Simulation summary

Formula, Symmetry, Case, Theory, Remark, Result, measured
SbFeO2F2, No. 15, "selenium replacing oxygen (SeO), 1-in-12 replacement", DFT (PBEsol), -, computed largest energy gap near the Fermi level 0.371 eV; computed energy of the lowest unoccupied state relative to the highest occupied state 0.371 eV, -
iron digermanide, No. 140, "gold replacing germanium (AuGe), 1-in-16 replacement", DFT (PBEsol), -, "near-Fermi-level density of states (DOS, window half-width ≈ 0.4 eV) 0.545 states/eV per atom; near-E_F spin polarization -26.05 %; maximum spin magnetic moment on a single atom 1.320 μB", -
Au2AgAl, P4/mmm, -, AM05, doubtful, mean Fermi speed 9.929 10⁵ m/s, -
GaIn6As2PSb4, No. 8, -, hybrid DFT (HSE06), doubtful: it includes the strain energy of another functional's geometry, "energy of mixing ΔE_mix (reference states: In6GaAs3Sb4 and In6GaP3Sb4, both in space group Cm) -1.239 meV per atom", -
zinc diarsenide, No. 96, "(0 0 1) facet, 9.7 Å slab", PET-OMAD-S (machine-learned potential), -, E_surf 0.41 J m-2, -
ordered Mg0.5Zn0.5Pd, No. 139, "neutral magnesium-on-zinc antisite defect (MgZn), 32-atom host supercell, chemical potentials taken from the elemental phases", PET-OMAD-S (machine-learned potential), -, formation energy -0.13 eV, -
HfZrMoZn, F-43m, -, DFT (PBEsol), -, "near-Fermi-level density of states (DOS, window half-width ≈ 0.4 eV) 0.799 states/eV per atom", -
ordered Hf0.5Zr1.5Ni3, No. 8, -, DFT-LDA, -, "near-Fermi-level density of states (DOS, window half-width ≈ 0.4 eV) 1.005 states/eV per atom", -
D011 nickel trialuminide, -, "(0 0 1) facet, 7.2 Å slab", DFT (r2SCAN), -, "near-Fermi-level density of states (DOS, window half-width ≈ 0.2 eV) 0.315 states/eV per atom", -
cubic tin(IV) oxide, No. 205, "nickel replacing tin (NiSn), 1-in-16 replacement", r2SCAN+rVV10, -, ΔE_sub 4.23 eV, -
In5Zn2ZrHf3, No. 6, -, DFT (PBEsol), -, "near-Fermi-level density of states (DOS, window half-width ≈ 0.4 eV) 0.446 states/eV per atom; polycrystalline shear modulus in the Voigt-Reuss-Hill approximation 59.06 GPa; Hill Young's modulus E_H 148.7 GPa; maximum zone-centre phonon frequency ω_max of the modelled cell 213.0 cm-1; energy of mixing ΔE_mix (reference states: Zr4Zn2In5 and Hf4Zn2In5, both in space group P2/m) 2.349 meV per atom; Poisson's ratio (Voigt–Reuss–Hill average) 0.259", -
InZn5Zr6, No. 71, "(0 0 1) facet, 19.6 Å slab", HSEsol, -, computed E_gap 0.00 eV, -
CuGeAsS, No. 160, "(11-20) facet, 3.8 Å slab", r2SCAN+SOC, -, electron affinity χ 4.19 eV, -
ordered Hf0.75Zr0.25C, No. 123, "(1 1 0) facet, 4.6 Å slab", r2SCAN+rVV10+SOC, -, computed E_gap 0.00 eV, -
Bi3Sb3S2Te7, No. 1, "iodine replacing tellurium (ITe) (site 1 of 7), 1-in-14 replacement", SevenNet-0+D3(BJ) (machine-learned potential), -, ΔE_sub -0.68 eV, -
ThSi2-type YSi2, I41/amd, -, DFT-LDA, -, "near-Fermi-level density of states (DOS, window half-width ≈ 0.4 eV) 0.455 states/eV per atom", -
Y4Zn3Sn, R-3m, -, DFT (r2SCAN), -, cell parameter a 5.096 Å; unit-cell edge length c 25.24 Å, -
Ga2Ni12WTa, No. 139, -, DFT-LDA, doubtful: it includes the strain energy of another functional's geometry, formation energy from the elements -0.33 eV per atom, -
GeSiN2O, No. 25, "neutral missing oxygen atom (VO) (next to 2 Si), 40-atom host supercell, chemical potentials taken from the elemental phases", MACE-MPA-0 (machine-learned potential), -, formation energy 5.82 eV, -
PdMg4Ba, No. 51, -, DFT (r2SCAN), -, cell parameter a 9.003 Å; unit-cell edge length b 4.348 Å; unit-cell edge length c 8.130 Å, -
RhNaS2, No. 164, "(11-20) facet, 10.8 Å slab", hybrid DFT (HSE06), -, E_surf 1.08 J m-2, -
InSc2N3, No. 129, "(1 0 0) facet, 8.0 Å slab", SevenNet-0 (machine-learned potential), -, E_surf 1.91 J m-2, -
NiPd2Co, No. 65, "platinum replacing nickel (PtNi), 1-in-8 replacement", DFT (PBEsol), -, ΔE_sub -0.13 eV, -
argentic fluoride, No. 60, "(0 1 0) facet, 5.3 Å slab", hybrid DFT (HSE06), -, computed E_gap 0.57 eV, "bulk AgF2 (alpha-AgF2, Pbca): band gap 2.2 eV (ceramic, spectroscopic ellipsometry)"